{"formula": "rhombohedral HfZrCrMo₃", "sg": "R3m", "xc": "PET-OMat-S (machine-learned potential)", "lowest ω_opt(Γ) (< 0 if imaginary) [1/cm]": 133.0}
{"formula": "orthorhombic ordered Sn₀.₅Ge₀.₅", "sg": "Imm2", "xc": "DFT (LDA)", "theoretical bandgap energy [eV]": 0.00}
{"formula": "NaLi2LaBi2", "sg": "P-3m1", "xc": "DFT (PBEsol)", "remark": "doubtful: the gap is so narrow that the bands may be inverted", "hole effective mass (harmonic mean over directions) [mₑ]": 0.263}
{"formula": "monoclinic CsMgAuSeS", "sg": "C2/m", "xc": "DFT (PBEsol)", "arithmetic mean of the Voigt and Reuss shear moduli [GPa]": 8.70, "VRH Young's modulus [GPa]": 23.15, "maximum zone-centre vibrational frequency of the computational cell [1/cm]": 351.6, "CsMgAuS₂–CsMgAuSe₂ mixing energy (Cmme endmembers as reference) [meV/atom]": 2.539, "Poisson's ratio from the Hill-averaged bulk and shear moduli": 0.330, "polycrystalline longitudinal sound velocity [km/s]": 2.477}
{"formula": "orthorhombic CaAl₂Se₃S", "sg": "Ccc2", "xc": "DFT (PBEsol)", "B_0 [GPa]": 39}
{"formula": "tetragonal cadmium germanium nitride", "sg": "I4̄2d", "xc": "WC", "remark": "doubtful: it includes the strain energy of another functional's geometry", "formation energy per atom [eV/atom]": -0.04}
{"formula": "tetragonal TiRhAg₂", "sg": "I4/mmm", "case": "at 4.5 GPa", "xc": "DFT (r2SCAN)", "near-Fermi-level density of states (DOS, window half-width ≈ 0.2 eV) [states/eV per atom]": 0.408, "⟨v_F⟩ [10⁵ m/s]": 4.134}
{"formula": "tetragonal CaCuNiP₂", "sg": "I4̄m2", "xc": "PET-OMat-S (machine-learned potential)", "formation energy per atom [eV/atom]": -0.73}
{"formula": "TlAlNAs", "sg": "R3m", "xc": "PET-OMat-S (machine-learned potential)", "volume per atom [Å³ per atom]": 19.4}
{"formula": "rhombohedral SrAg₆F₈", "sg": "R3̄", "case": "+3% uniaxial strain along [1-100], other dimensions held", "xc": "DFT (r2SCAN)", "remark": "doubtful", "one-third of the trace of the high-frequency dielectric tensor": 3.322, "isotropically averaged refractive index n(λ → ∞)": 1.823}
{"formula": "orthorhombic In₂Ga₃AlAs₆", "sg": "Pmm2", "xc": "DFT (PBEsol)", "remark": "without LO-TO splitting", "highest optical phonon frequency at Γ [1/cm]": 358}
{"formula": "monoclinic In₃BAs₃Sb", "sg": "Pm", "xc": "hybrid DFT (HSE06)", "volume per atom [Å³ per atom]": 25.9}
{"formula": "trigonal Ti₃C₂", "sg": "P3̄m1", "xc": "rev-vdW-DF2", "volume per atom [Å³ per atom]": 11.9}
{"formula": "β-GaSe", "sg": "P63/mmc", "experimental value": "highest zone-centre phonon = 306.4 cm⁻¹ (hexagonal layered (beta), single crystal, Raman scattering)", "xc": "r²SCAN+D3(BJ)", "remark": "doubtful: the differences between the cells may be largely numerical noise or rounding; without LO-TO splitting", "highest optical phonon frequency at Γ [1/cm]": 314}
{"formula": "zinc blende magnesium selenide", "case": "+1.2% biaxial strain in the (111) plane", "experimental value": "unstrained MgSe (zinc blende, F-43m): band gap = 4.05 eV (300 K)", "xc": "GLLB-SC", "theoretical smallest direct gap [eV]": 4.814}
{"formula": "cubic ordered PbGe₀.₂₅Sn₀.₇₅", "sg": "P4̄3m", "xc": "BLYP", "B_0 [GPa]": 26}
{"formula": "monoclinic Hf₂TiZrN₄", "sg": "P2/m", "xc": "DFT (r2SCAN)", "formation energy per atom [eV/atom]": -1.89}
{"formula": "orthorhombic LaWO₄", "sg": "Cmmm", "xc": "PET-OMat-S (machine-learned potential)", "remark": "without LO-TO splitting", "highest optical phonon frequency at Γ [1/cm]": 765}
{"formula": "orthorhombic CuGe₂Bi₃", "sg": "Imm2", "xc": "PBEsol+D3(BJ)", "theoretical bandgap energy [eV]": 0.00}
{"formula": "hexagonal aluminium antimonide", "sg": "P6₃/mmc", "xc": "HSEsol", "near-Fermi-level density of states (DOS, window half-width ≈ 0.2 eV) [states/eV per atom]": 0.260, "⟨v_F⟩ [10⁵ m/s]": 8.662}
{"formula": "trigonal SrCa₂F₆", "sg": "P3̄1m", "case": "+0.8% biaxial strain in the (0001) plane", "xc": "WC", "strain energy [meV/atom]": 0.455, "average in-plane stress (tensile positive) [GPa]": 0.542}
{"formula": "rhombohedral Pb₄GeSe₂Te₃", "sg": "R3m", "xc": "DFT (PBEsol)", "D_calc [g/cc]": 8.046, "average nearest-neighbor distance [Å]": 3.062, "lattice parameter a [Å]": 4.373, "cell length c [Å]": 53.92, "average nearest-neighbor distance at the 6-coordinate Ge site [Å]": 2.987}
{"formula": "orthorhombic Er₂Ni₂Sn", "sg": "Immm", "case": "on the lattice of Y2Ni2Sn", "xc": "DFT (PBEsol)", "total magnetic moment per atom [μB/atom]": 1.04}
{"formula": "tetragonal In₂AlGaS₄", "sg": "I4̄2m", "xc": "PET-MAD-S 1.6 (machine-learned potential)", "volume per atom [Å³ per atom]": 23.5}